{"formula": "rhombohedral In3AlO6", "sg": "R-3, No. 148", "xc": "DFT-HSE06", "calculated direct band gap [eV]": 3.49, "calculated E_gap with SO coupling [eV]": 3.34}
{"formula": "Ca2MoO4", "sg": "Pbca", "xc": "r²SCAN+U", "calculated direct band gap [eV]": 1.60, "calculated E_gap with SO coupling [eV]": 1.58}
{"formula": "orthorhombic CaIn2O4", "sg": "Pnma, No. 62", "experiment": "band gap 3.2 eV (powder, approximate, RuO2-loaded photocatalyst), band gap 3.88 eV (orthorhombic, powder, diffuse reflectance)", "xc": "DFT-HSE06", "calculated direct band gap [eV]": 3.53, "calculated E_gap with SO coupling [eV]": 3.53}
{"formula": "orthorhombic Sn2SiSe6", "sg": "Ibam, No. 72", "xc": "DFT-HSE06", "calculated direct band gap [eV]": 2.13, "calculated E_gap with SO coupling [eV]": 1.90}
{"formula": "orthorhombic Dy2FeSbO7", "sg": "Imma, No. 74", "xc": "r²SCAN+U", "remark": "4f levels left out", "calculated direct band gap [eV]": 2.58}
{"formula": "monoclinic Ca2Zr3O8", "sg": "C2/m, No. 12", "xc": "DFT-HSE06", "calculated direct band gap [eV]": 5.50}
{"formula": "trigonal SrGeTeO6", "sg": "P312, No. 149", "xc": "DFT-HSE06", "calculated direct band gap [eV]": 5.36, "calculated E_gap with SO coupling [eV]": 5.18}
{"formula": "rhombohedral Zn2Sc2O5", "sg": "R3m, No. 160", "xc": "DFT-HSE06", "calculated direct band gap [eV]": 4.26}
{"formula": "triclinic Zr8Mo4SbO20(PO4)7", "sg": "P1, No. 1", "xc": "DFT-HSE06", "calculated direct band gap [eV]": 4.83, "calculated E_gap with SO coupling [eV]": 4.81, "mass per unit volume [g/cm³]": 3.36, "energy relative to competing phases [meV per atom]": 13}
{"formula": "orthorhombic MgGeN2", "sg": "Pna21, No. 33", "experiment": "density 4.41 g/cm³ (X-ray density, X-ray powder diffraction); MgGeN2 (Pna21): band gap 4.28 eV (film, optical transmittance)", "xc": "DFT-HSE06", "calculated direct band gap [eV]": 4.18, "calculated E_gap with SO coupling [eV]": 4.17, "mass per unit volume [g/cm³]": 4.43, "energy relative to competing phases [meV per atom]": -249}
{"formula": "orthorhombic Ca3AlSb3", "sg": "Pnma, No. 62", "experiment": "band gap 0.65 eV", "xc": "DFT-HSE06", "calculated direct band gap [eV]": 0.77}
{"formula": "monoclinic Ti3GeO8", "sg": "P2/m, No. 10", "xc": "DFT-HSE06", "calculated direct band gap [eV]": 3.26, "calculated E_gap with SO coupling [eV]": 3.26, "mass per unit volume [g/cm³]": 4.74, "energy relative to competing phases [meV per atom]": 28}
{"formula": "antiperovskite Ca3SnO", "xc": "r²SCAN+rVV10", "calculated direct band gap [eV]": 0.11}
{"formula": "triclinic Na6Zn4O6(O2)", "sg": "P-1, No. 2", "xc": "DFT-HSE06", "calculated direct band gap [eV]": 3.39}
{"formula": "KNdO2", "sg": "R-3m", "xc": "DFT-HSE06", "remark": "4f levels left out", "calculated direct band gap [eV]": 5.22}
{"formula": "rock-salt YN", "sg": "Fm-3m", "experiment": "smallest direct gap 1.45 eV (powder, optical absorption edge), band gap 1.5 eV, density 5.9 g/cm³ (cubic, theoretical density)", "xc": "r²SCANh", "calculated direct band gap [eV]": 1.56, "calculated E_gap with SO coupling [eV]": 1.12, "mass per unit volume [g/cm³]": 5.84, "energy relative to competing phases [meV per atom]": -343}
{"formula": "rhombohedral Ca4ZnO5", "sg": "R-3m, No. 166", "xc": "HSEsol", "calculated direct band gap [eV]": 5.11, "mass per unit volume [g/cm³]": 4.06, "energy relative to competing phases [meV per atom]": 55}
{"formula": "monoclinic Tl2PbZrSe4", "sg": "C2/c, No. 15", "xc": "DFT-r2SCAN", "calculated direct band gap [eV]": 1.44}
{"formula": "PrInTe2", "sg": "R-3m", "xc": "DFT-HSE06", "remark": "4f levels left out", "calculated direct band gap [eV]": 1.17}
{"formula": "triclinic CdSnGeAsP", "sg": "P1, No. 1", "xc": "DFT-HSE06", "calculated direct band gap [eV]": 0.65, "calculated E_gap with SO coupling [eV]": 0.60}
{"formula": "Sc2GeTe4", "sg": "C2/m", "xc": "DFT-HSE06", "calculated direct band gap [eV]": 1.24}
{"formula": "β-HfNBr", "xc": "DFT-HSE06", "calculated direct band gap [eV]": 3.48}
{"formula": "AgZnGaSe3", "sg": "Cm", "xc": "DFT-HSE06", "calculated direct band gap [eV]": 1.18, "calculated E_gap with SO coupling [eV]": 1.14}
{"formula": "monoclinic SrAl2O4", "experiment": "optical gap 6.5 eV (onset of fundamental absorption in VUV spectra), band gap 6.5 eV", "xc": "DFT-HSE06", "calculated direct band gap [eV]": 6.09, "calculated E_gap with SO coupling [eV]": 6.02}
{"formula": "tetragonal CuCdGaS3", "sg": "P-4, No. 81", "xc": "DFT-HSE06", "calculated direct band gap [eV]": 1.82, "calculated E_gap with SO coupling [eV]": 1.82}
{"formula": "rhombohedral Cs2GeTe3O12", "sg": "R-3m, No. 166", "xc": "DFT-HSE06", "calculated direct band gap [eV]": 2.65, "calculated E_gap with SO coupling [eV]": 2.37}
{"formula": "monoclinic Sn8Ge(SCN)7NSF8", "sg": "Cm, No. 8", "case": "nonmagnetic calculation", "xc": "HSE06+D3", "calculated direct band gap [eV]": 3.08, "mass per unit volume [g/cm³]": 3.44}
{"formula": "beta-Li2BeSiO4", "xc": "DFT-HSE06", "calculated direct band gap [eV]": 8.30}
{"formula": "cubic RuSe2", "sg": "Pa-3, No. 205", "xc": "DFT-HSE06", "calculated direct band gap [eV]": 1.38}
{"formula": "tetragonal Hf2ZrGeO8", "sg": "I-42m, No. 121", "xc": "DFT-HSE06", "calculated direct band gap [eV]": 6.08}
{"formula": "InAl2N3", "sg": "P63mc", "xc": "DFT-HSE06", "calculated direct band gap [eV]": 2.47, "calculated E_gap with SO coupling [eV]": 2.46}
{"formula": "monoclinic Bi4Te3S3", "sg": "Cm, No. 8", "experiment": "Bi2Te1.5S1.5 (alloy, R-3m): band gap 0.2 eV (ARPES at 10-80 K)", "xc": "DFT-HSE06", "calculated direct band gap [eV]": 0.64, "calculated E_gap with SO coupling [eV]": 0.17}